Within DFT-HSE06, Ga2CuAsS2 (I-4m2, no. 119) (remark: without LO-TO splitting) is found to have a highest zone-center phonon frequency of 352 cm-1. SnHgCuAgSe4 (I-4, no. 82) was studied in DFT-HSE06, where its calculated band gap equals 0.2 eV. In experiments on unstrained SnHgAg2S4 (orthorhombic), the band gap is 1.38 eV (298 K). SnHgAg2S4 (I-42m, no. 121) (+1% [001] uniaxial strain, lateral dimensions fixed) was studied in vdW-DF2, where its calculated band gap equals 0.0 eV. When CdS (F-43m) is measured, the volume is 24.81 Å³/atom (diffraction). Within SCAN+rVV10, zinc-blende CdS (F-43m, no. 216) is found to have a volume of 25 Å³/atom. SnGe5Si2 (Cmm2) (+1.5% biaxial strain in the (001) plane) was studied in DFT-PBEsol (remark: without LO-TO splitting), where its highest zone-center phonon frequency equals 366 cm-1. Zn2MgSSe2 (I-4m2, no. 119) ((100) in-plane biaxial strain of +3%) was studied in DFT-PBEsol (remark: without LO-TO splitting), where its highest zone-center phonon frequency equals 326 cm-1. Within HSE12s, SnGe (P4/nmm, no. 129) is found to have a calculated band gap of 0.0 eV. Au2AgSb2Sn (P-4m2, no. 115) was studied in PET-OMat-S (machine-learned potential) (remark: without LO-TO splitting), where its highest zone-center phonon frequency equals 129 cm-1. Cs2SN2 (R-3m, no. 166) was studied in DFT-r2SCAN, where its mean electron effective mass equals 1.12 m_e. Within DFT-PBEsol, ZnLiRbF6 (P312, no. 149) (uniaxial strain ε = +1.5% along [0001]) is found to have a calculated band gap of 0.0 eV. Within DFT-PBEsol, TlLuSSe (P-6m2, no. 187) is found to have a hole mass (harmonic mean over directions) of 0.271 m_e, a shear modulus (Hill average) of 27.85 GPa, a Young's modulus (Hill average) of 70.37 GPa, an elastic constant C11 of 84.03 GPa and an elastic constant C12 of 28.73 GPa. CuCs (Pm-3m, no. 221) (same cell size and shape as CsAu) was studied in DFT-r2SCAN, where its mean distance to the nearest neighbour equals 3.706 Å and its mean distance from the Cu site to its 8 nearest neighbours equals 3.706 Å. CsIF6 (R-3m, no. 166) was studied in SevenNet-0 (machine-learned potential), where its lowest optical phonon at the zone centre (negative if imaginary) equals -138.4 cm⁻¹. AlTi (Fd-3m, no. 227) was studied in SevenNet-0 (machine-learned potential), where its volume equals 17 Å³/atom. AlCdPt2 (P4/mmm, no. 123) (same cell size and shape as Pt2CdZn) was studied in MN15-L, where its density of states within about 0.2 eV of the Fermi level equals 0.356 states/eV per atom and its mean Fermi velocity equals 6.927 10⁵ m/s. Cd2Zn2Se3Te (R3m) was studied in PET-OMAD-S (machine-learned potential), where its shear modulus (Hill average) equals 18.84 GPa, its Young's modulus (Hill average) equals 50.53 GPa, its elastic constant C11 equals 81.96 GPa, its elastic constant C12 equals 39.09 GPa, its elastic constant C13 equals 35.48 GPa and its elastic constant C33 equals 92.27 GPa. Within DFT-r2SCAN, AlHg2KS4 (I222, no. 23) (at 1.5 gigapascals) is found to have a lowest optical phonon at the zone centre (negative if imaginary) of 41.95 cm⁻¹, a mean electronic relative permittivity of 5.290 and a long-wavelength refractive index (mean over directions) of 2.300. In the lab, H3BOF4 (P-1) shows a = 4.758, b = 6.047, c = 6.352 Å (on the paper's own axes). Within r²SCAN+D3(BJ), H3BOF4 (P-1, no. 2) (at 4.5 gigapascals) (remark: doubtful: two programs disagree under rVV10) is found to have a lattice constant b of 5.798 Å, a longest distance from F to its first shell of neighbours of 1.586 Å and a change in volume of -13.61 %. Within DFT-PBEsol, AlB5P5As (Pm, no. 6) (uniaxial strain ε = -1% along [010]) is found to have a calculated band gap of 0.0 eV. MnCaSe2O8 (C2/m, no. 12) (same cell size and shape as CaMnS2O8) was studied in CHGNet 0.3.0 (machine-learned potential), where its lowest optical phonon at the zone centre (negative if imaginary) equals -83.67 cm⁻¹. Bi2ZnF8 (C2/m, no. 12) was studied in DFT-r2SCAN, where its mean electron effective mass equals 1.17 m_e. Pt3Ti2Mg (P4/mmm, no. 123) was studied in DFT (LDA) (remark: doubtful: it includes the strain energy of another functional's geometry), where its formation energy equals -0.9 eV/atom. Measurements on TaAl3 (I4/mmm) find a volume of 15.75 Å³/atom (293 K, diffraction). TaAl3 (Pm-3m) was studied in SevenNet-l3i5 (machine-learned potential), where its volume equals 16 Å³/atom. InLiTe2 (P-3m1, no. 164) (uniaxial strain ε = -1.5% along [11-20]) was studied in DFT-PBEsol, where its lowest optical phonon at the zone centre (negative if imaginary) equals 85.97 cm⁻¹.